Task: estimate the r²SCAN result for the (001) surface of AlTaO4 (P2/c) (7.3 Å film).
Answer: E_vac − E_CBM 3.48 eV

Task: estimate the optB86b-vdW result for a free-standing 2D crystal of Bi₃SbTe₆.
Answer: E_vac − E_CBM 4.59 eV

Task: estimate the rev-vdW-DF2 result for a free-standing 2D crystal of InB₂N₃ (#167) (layer number N = 1).
Answer: E_vac − E_CBM 2.41 eV

Experiment gives GeS (Pnma) an electron affinity of 4.11 eV (photoemission ionisation energy minus band gap).
Q: What does rev-vdW-DF2 give for a free-standing 2D crystal of orthorhombic GeS (#62) (2-layer)?
A: The E_vac − E_CBM is 3.68 eV.

Measurements on the (110) surface of InP (F-43m) find an electron affinity of 4.4 eV ((110) face, derived from the photoelectric threshold).
Q: What does PBE give for the (110) InP surface (film 6.3 angstroms in thickness)?
A: The E_vac − E_CBM is 4.49 eV.

Task: estimate the PBE result for the (010) HfTiO₄ surface (#11) (film 3.6 angstroms in thickness).
Answer: E_vac − E_CBM 4.04 eV

Q: What does r²SCAN give for a substitutional iodine impurity at the selenium site (site 3 of 3) in a sheet of W₂MoS₃Se₃ (16.7% I doping) (remark: doubtful)?
A: The E_vac − E_CBM is 3.71 eV.

Task: estimate the PBEsol result for the (100) TiSnO₄ surface (#31) (film 7.7 angstroms in thickness).
Answer: E_vac − E_CBM 4.69 eV

Task: estimate the HSE06@PBE result for the (110) surface of rutile GeO2 (P42/mnm) (9.5 Å film).
Answer: E_vac − E_CBM 6.24 eV

Q: What does optB88-vdW give for a sheet of WSSe (P-3m1) (2 layers) (remark: doubtful)?
A: The E_vac − E_CBM is 3.47 eV.

Q: What does PBE give for the (0001) 4H-Ge surface (#194) (H-capped slab of thickness 19.7 Å)?
A: The E_vac − E_CBM is 4.16 eV.

Task: estimate the PBE result for the (11-20) BePdF₆ surface (#148) (film 12.0 angstroms in thickness).
Answer: E_vac − E_CBM 9.05 eV

Q: What does LDA give for a free-standing 2D crystal of sudovikovite (PtSe₂) (2-layer)?
A: The E_vac − E_CBM is 4.85 eV.

Q: What does r2SCAN+D4 give for a free-standing 2D crystal of InSbSe₃ (#160) (2-layer) (remark: doubtful)?
A: The E_vac − E_CBM is 5.45 eV.

Experimentally, Ga2O3 (C2/m) has an electron affinity of 4 eV.
Q: What does r2SCAN+D3(BJ) give for the (001) surface of beta-Ga2O3 (C2/m) (11.3 Å film)?
A: The E_vac − E_CBM is 5.30 eV.

In the lab, InSb (F-43m) shows an electron affinity of 4.59 eV.
Q: What does PW91 give for the (10-10) surface of wurtzite InSb (P63mc) (4.0 Å film)?
A: The E_vac − E_CBM is 3.49 eV.